First-principles data

CuCl3 (C2/m)
functional: PBEsol+SOC
maximum site-projected spin moment: 0.666 μB
maximum absolute site-resolved orbital moment m_orb: 0.052 μB

Mg2V2IBr7 (Cm, No. 8)
functional: vdW-DF-cx
remark: not the ground state
maximum site-projected spin moment: 2.615 μB

MgV2Te4 (C2/m, No. 12)
functional: r²SCAN
maximum site-projected spin moment: 2.192 μB

PbInFeF6 (P3m1, No. 156)
functional: LDA+U
maximum site-projected spin moment: 4.245 μB

Ba2TiMnO6 (Fm-3m, No. 225), at the lattice parameters of Ba2ZrMnO6
functional: GGA-PBEsol
maximum site-projected spin moment: 2.526 μB

EuOCl (R-3m, No. 166)
functional: HSE
maximum site-projected spin moment: 5.966 μB

M'-type GdTaO4
functional: M06-SX
maximum site-projected spin moment: 6.889 μB

BaCo2F6 (P-31m, No. 162), +2.4% strain applied along the [11-20] axis
functional: AM05+U
maximum site-projected spin moment: 2.802 μB

Cs2MoOBr5 (I4mm, No. 107)
functional: r²SCAN
maximum site-projected spin moment: 0.475 μB

BaVF6 (R-3m, No. 166)
functional: PBEsol+U+SOC
maximum site-projected spin moment: 0.965 μB
maximum absolute site-resolved orbital moment m_orb: 0.003 μB

Cd2MnCl6 (P-31m)
functional: DSH
maximum site-projected spin moment: 4.674 μB

ZrVBr6 (P-31m), at 4.5 GPa
functional: r²SCAN+D3(BJ)-ATM
maximum site-projected spin moment: 2.443 μB

FrFeF6 (R-3, No. 148), at the lattice parameters of FrOsF6
functional: SCAN+rVV10
maximum site-projected spin moment: 2.384 μB

YCrF6 (R-3, No. 148), (0001)-plane biaxial strain: -4.5%
functional: PBEsol+SOC
maximum site-projected spin moment: 2.811 μB
maximum absolute site-resolved orbital moment m_orb: 0.039 μB

BaSr2FeO5 (Immm, No. 71)
functional: OFR2
remark: doubtful: the k-mesh, or the interpolation on it, may be too coarse
maximum site-projected spin moment: 2.397 μB

AuCrS2 (R-3m, No. 166), (10-10) in-plane biaxial strain of +2%, no out-of-plane cell relaxation
functional: r²SCAN50
maximum site-projected spin moment: 3.063 μB
strain energy: 13.59 meV/atom
avg. in-plane stress (+ = tension): 5.387 GPa

RuCoPbO6 (P312), at 8 GPa
functional: HSEsol
maximum site-projected spin moment: 1.726 μB

Ba2ZrMnO6 (Fm-3m, No. 225)
functional: WC
remark: not the ground state
maximum site-projected spin moment: 2.598 μB

KCoO2 (P4/nmm, No. 129), (001)-plane biaxial strain: -1%
functional: r²SCAN+rVV10
remark: not the ground state
maximum site-projected spin moment: 2.806 μB
strain energy: 1.799 meV/atom
avg. in-plane stress (+ = tension): -2.050 GPa

CuSiO3 (Pmma, No. 51), (001)-plane biaxial strain: +1%
functional: r²SCAN-L
remark: not the ground state
maximum site-projected spin moment: 0.669 μB

VSTe (P3m1)
functional: HSE12s
maximum site-projected spin moment: 1.786 μB

PdRuF6 (R-3, No. 148), (0001)-plane biaxial strain: +1%
functional: r²SCAN
maximum site-projected spin moment: 1.403 μB
strain energy: 0.387 meV/atom
avg. in-plane stress (+ = tension): 0.433 GPa

MnZrF6 (R-3, No. 148), at the lattice parameters of MnVF6
functional: r²SCAN
maximum site-projected spin moment: 4.383 μB

Ba2LaRuO6 (P-1, No. 2), at 8 GPa
functional: MS-B86bl
remark: not the ground state
maximum site-projected spin moment: 2.020 μB
measured: Ba2LaRuO6 (P-1) at ambient pressure: ordered moment 1.96 μB (powder, for Ru, neutron diffraction)